At the DFT (LDA) level, tungsten carbide (WC) (P63/mmc, No. 194) shows a mean atomic volume of 10.2 Å³/atom. As measured, WC (P-6m2) has a volume of 10.38 Å³/atom (300 K, diffraction). According to DFT (LDA), BiSb2Te4 (R-3m) has a mean atomic volume of 31.6 Å³/atom. According to DFT-r2SCAN, Nb2Ta6Sc (P-3m1, No. 164) (uniaxial strain ∥ [11-20]: +1%) has a mean atomic volume of 18.6 Å³/atom. At the DFT-HSE06 level, AgW6Se8 (R-3, No. 148) shows a mean atomic volume of 21.0 Å³/atom. At the vdW-DF2 level, GaAu2Zn (P63/mmc, No. 194) (at 10 GPa) shows a mean atomic volume of 18.5 Å³/atom. According to SevenNet-l3i5 (machine-learned potential), AlZn5Ag2 (Pbam, No. 55) has a mean atomic volume of 16.0 Å³/atom. According to revTPSS, TiTa2Sr3O9 (P-3m1, No. 164) has a mean atomic volume of 12.9 Å³/atom. According to r2SCAN+D3(BJ), 1T-silicon ditelluride has a mean atomic volume of 27.8 Å³/atom. At the DFT-r2SCAN level, Zr4SnC2Sb (P-6m2) shows a mean atomic volume of 18.1 Å³/atom. According to DFT-PBEsol, ZrCu2Cs2Te4 (C222, No. 21) has a mean atomic volume of 32.2 Å³/atom. At the N12 level, CaHg3STe3 (Amm2) shows a mean atomic volume of 34.8 Å³/atom. At the HSE12 level, Sr4Te3 (R-3m, No. 166) (uniaxial strain ∥ [1-100]: -0.8%) shows a mean atomic volume of 41.0 Å³/atom. According to DFT-r2SCAN, NiRh2Lu (P4/mmm, No. 123) has a mean atomic volume of 15.1 Å³/atom. At the PET-OMat-S+D3(BJ) (machine-learned potential) level, tungsten disulfide (WS2) (P-6m2, No. 187) (at 2 GPa) shows a mean atomic volume of 17.4 Å³/atom. Measurements on WS2 (R3m) at ambient pressure find a volume of 17.74 Å³/atom (diffraction). According to DFT-r2SCAN, BiAuSr (I41md, No. 109) has a mean atomic volume of 31.0 Å³/atom. Experiment gives BiAuSr (P63/mmc) a volume of 28.80 Å³/atom (diffraction). At the DFT-PBEsol level, Ge9Sn (I-4, No. 82) ((001) biaxial strain, ε = +0.8%) shows a mean atomic volume of 24.2 Å³/atom. At the DFT-r2SCAN level, Ag2FeLa4 (C2/m, No. 12) (at 6 GPa) shows a mean atomic volume of 24.1 Å³/atom. According to MACE-MPA-0 (machine-learned potential), GeSi3 (P-4m2, No. 115) has a mean atomic volume of 21.1 Å³/atom. At the MACE-MPA-0 (machine-learned potential) level, Ni3Co3Mo4 (P3m1, No. 156) shows a mean atomic volume of 13.0 Å³/atom. According to DFT-PBEsol, Pb3Zn2S4Se (R3m) has a mean atomic volume of 22.1 Å³/atom. At the r2SCAN+rVV10 level, HfNbSnS6 (R3) shows a mean atomic volume of 22.2 Å³/atom. According to r2SCAN+D3(BJ), krypton (Kr) (Fm-3m, No. 225) (at 1.5 GPa) has a mean atomic volume of 37.2 Å³/atom. At the MACE-MPA-0 (machine-learned potential) level, AgYSSe (P21, No. 4) shows a mean atomic volume of 23.5 Å³/atom. According to DFT-HSE06, YAuOTe (Cmme) has a mean atomic volume of 20.9 Å³/atom. At the PET-MAD-S 1.6 (machine-learned potential) level, ZnHg5S2Te4 (P3m1, No. 156) shows a mean atomic volume of 31.1 Å³/atom. According to DFT-PBEsol, Ga2GeTe4 (I-4m2, No. 119) has a mean atomic volume of 26.5 Å³/atom. According to DFT-PBEsol, Cu2CaSi2 (I4/mmm, No. 139) has a mean atomic volume of 15.9 Å³/atom. When it is measured, the volume is 16.32 Å³/atom (diffraction). According to PET-MAD-S 1.6 (machine-learned potential), Al3GaSc3N7 (R3m, No. 160) (uniaxial strain ∥ [1-100]: +2%) has a mean atomic volume of 9.8 Å³/atom. According to DFT-r2SCAN, BaLaPt4 (F-43m) has a mean atomic volume of 20.5 Å³/atom. According to DFT-PBEsol, In4YLa3 (P4/mmm, No. 123) (uniaxial strain ∥ [100]: +3%) has a mean atomic volume of 28.5 Å³/atom. According to r2SCAN+rVV10, B2 PdAl (Pm-3m) (+0.5% uniaxial strain along [111]) has a mean atomic volume of 14.1 Å³/atom. At the DFT-PBEsol level, Al4Ga2ScP7 (Imm2, No. 44) shows a mean atomic volume of 21.1 Å³/atom.